PBEsol predicts that beta-diniobium nitride (P-31m) has a lattice constant a of 5.253 Å, a cell length c of 4.942 Å, a mass per unit volume of 8.428 g cm⁻³, a mean nearest-neighbor separation of 2.142 Å and an average distance from N to its 6 nearest neighbors of 2.144 Å. Measurements on Nb2N (P-31m) find a = 5.267, c = 4.988 Å (β). Measurements on Nb2N (hexagonal, P63/mmc) find a density of 8.3 g/cm³.
r2SCAN predicts that Ge at the Sb position in SrZn2Sb2 (P-3m1) (1/12 substitution) (remark: doubtful) has an electronic DOS in a window of about ±0.4 eV centered on the Fermi energy of 0.119 states/eV per atom.
r2SCAN+rVV10 predicts that Re substituting for Mo in WMoS2Te2 (P-6m2) (under -1.6% of biaxial strain in the (0001) plane (on the ordered crystal's own axes), 1 in 4) has an energy of substitution of 1.7 eV.
PBE predicts that a neutral Ir vacancy in IrO2 (iridium oxide) (P42/mnm) (24-atom supercell, Ir-rich conditions) (remark: doubtful: it includes the strain energy of another functional's geometry) has an E_form of 2.5 eV.
PBE gives a neutral Si vacancy (site 2 of 2) in GeSi5N8 (I-4) (28 atoms/cell) a calculated maximum gap around the Fermi energy of 2.387 eV and a calculated HOMO-LUMO energy gap ΔE_HL of 0.000 eV.
PBE gives MgZn3O4 (Pm-3m) a mass per unit volume of 5.889 g cm⁻³, a mean nearest-neighbor separation of 2.156 Å, a lattice constant a of 4.313 Å, an average distance from Mg to its 6 nearest neighbors of 2.156 Å and an average distance from Zn to its 6 nearest neighbors of 2.156 Å.
PBE predicts that a neutral Te vacancy (site 2 of 2) in Cd3SSeTe (P3m1) (36-atom supercell, elemental reference states) has an E_form of 2.0 eV.
r2SCAN gives WMoS3Se (Cm) (remark: doubtful: it includes the strain energy of another functional's geometry) an E_form of -0.9 eV/atom.
PBEsol gives SiC (C2/m) a mean atomic volume of 11 Å^3/atom. In the lab, SiC (R3m) shows a volume of 10.35 Å³/atom (diffraction).
PBEsol predicts that a neutral Ga-on-Sb antisite defect (site 3 of 6) in GaAl5Sb6 (Pm) (24 atoms/cell) (remark: doubtful) has a calculated maximum gap around the Fermi energy of 0.411 eV.
HSE06@PBE predicts that a two-dimensional structure of BiSbSeTe2 (R3m) (2 layers thick) (remark: doubtful) has an electron affinity (EA) of 4.4 eV.
PBE predicts that Ni3Al4 (C2/m) (remark: doubtful: it includes the strain energy of another functional's geometry) has an E_form of -0.4 eV/atom.